First-principles data

γ-silicon nitride / DFT (LDA) (remark: doubtful: it includes the strain energy of another functional's geometry) / formation energy from the elements: -1.44 eV per atom [expt.: formation enthalpy -776 kJ/mol (powder, oxide melt drop solution calorimetry)]
Ti2Si3C5 (R3m) / MACE-MPA-0 (machine-learned potential) / formation energy from the elements: -0.17 eV per atom
K2FeGaAs2 (Cmce) / DFT-PBE / formation energy from the elements: -0.25 eV per atom
InMn2AlSn2 (P4mm), ferromagnetic configuration / DFT-PBE / formation energy from the elements: 0.04 eV per atom
Ta2VN3 (P-6) / PET-OMat-S (machine-learned potential) / formation energy from the elements: -1.06 eV per atom
Sr3HfTi2O9 (Cmmm) / DFT-PBE (remark: doubtful: it includes the strain energy of another functional's geometry) / formation energy from the elements: -3.16 eV per atom
Mg2Zn2S3Se (P1), P1 order with 50% unlike pairs / LAK (remark: doubtful: it includes the strain energy of another functional's geometry) / formation energy from the elements: -1.33 eV per atom
HfZr2N3 (P21/m) / DFT-PBE / formation energy from the elements: -1.74 eV per atom
HfMo5N6 (C2/m) / DFT-PBEsol / formation energy from the elements: -0.80 eV per atom
Na6Ti2CrF18 (P321) / PBE+U / formation energy from the elements: -3.32 eV per atom
YTiZr2 (P3m1) / DFT-r2SCAN (remark: doubtful: it includes the strain energy of another functional's geometry) / formation energy from the elements: 0.15 eV per atom
Ba4Y2ScGaSe10 (Cm) / DFT-r2SCAN / formation energy from the elements: -2.07 eV per atom
Cd2Zn2S3Se (P3m1) / PBE+D3(BJ) (remark: doubtful: it includes the strain energy of another functional's geometry) / formation energy from the elements: -0.68 eV per atom
AlB2N3 (Cmc21) / DFT-PBE (remark: doubtful: it includes the strain energy of another functional's geometry) / formation energy from the elements: -1.24 eV per atom
Hf2VRu3Si3 (Amm2) / optB88-vdW (remark: doubtful: it includes the strain energy of another functional's geometry) / formation energy from the elements: -0.70 eV per atom
ScInSe2Te (R3m) / MACE-MPA-0 (machine-learned potential) (remark: doubtful: it includes the strain energy of another functional's geometry) / formation energy from the elements: -0.95 eV per atom